Task: estimate the r²SCAN result for the Ag_{Cu} defect (site 3 of 3) in NiCu₂Zn₃ (P-3m1) (sublattice concentration 1/12).
Answer: a-axis length 4.124 angstrom, cell length c 10.03 angstrom, average distance from the dopant site to its 8 nearest neighbors 2.610 angstrom and relative change in mean atomic volume 1.444 %

Q: What does r²SCAN give for the Cu_{Mg} defect in Mg₂CdZn₂Te₅ (I-4m2) (sublattice concentration 1/10)?
A: The a-axis length is 4.447 angstrom, the cell length c is 31.90 angstrom, the average distance from the dopant site to its 4 nearest neighbors is 2.604 angstrom and the relative change in mean atomic volume is -1.144 %.

Q: What does r²SCAN+D3(BJ) give for the Sb_{Te} defect (site 1 of 2) in Zr₃SSe₃Te₂ (P3m1) (sublattice concentration 1/8)?
A: The a-axis length is 3.811 angstrom, the cell length c is 19.09 angstrom, the average distance from the dopant site to its 3 nearest neighbors is 2.954 angstrom and the relative change in mean atomic volume is -0.449 %.

Task: estimate the r²SCAN result for NaBe₄As₃ (R-3m).
Answer: a-axis length 3.779 angstrom and cell length c 31.07 angstrom

Task: estimate the r²SCAN result for nickel (Ni).
Answer: a-axis length 3.479 angstrom
In experiments on Ni (Fm-3m), a = 3.517 Å (fcc).

Task: estimate the HSE06 result for HPN₂ (P2₁2₁2₁).
Answer: a-axis length 4.708 angstrom, unit-cell edge length b 4.733 angstrom and cell length c 7.027 angstrom
Experiment gives HPN2 (P212121) a = 4.655, b = 4.659, c = 7.056 Å (synchrotron and neutron powder diffraction, on the paper's own axes).

Q: What does r²SCAN give for the Rh_{Pd} defect (next to 6 Cu and 8 Pd) in Pd₇Cu₄Ga (P-3m1) (sublattice concentration 1/21)?
A: The a-axis length is 4.265 angstrom, the cell length c is 10.43 angstrom, the average distance from the dopant site to its 14 nearest neighbors is 2.774 angstrom and the relative change in mean atomic volume is -0.226 %.

Task: estimate the r²SCAN+rVV10 result for the Cr_{W} defect in 2H-tungsten telluride (P6₃/mmc) (sublattice concentration 1/8).
Answer: a-axis length 3.534 angstrom, cell length c 14.16 angstrom, average distance from the dopant site to its 6 nearest neighbors 2.649 angstrom and relative change in mean atomic volume -0.601 %